Simulation summary

We ran LDA on Ni₃Sn₄ intermetallic in C2/m and found that its formation energy is -0.2 eV/atom. When Ni3Sn4 (C2/m) is measured, the formation enthalpy is -168 kJ/mol (solution calorimetry in liquid tin).
When SnSe₂O₆ in P2₁/c is calculated with PBEsol, the formation energy is -1.1 eV/atom.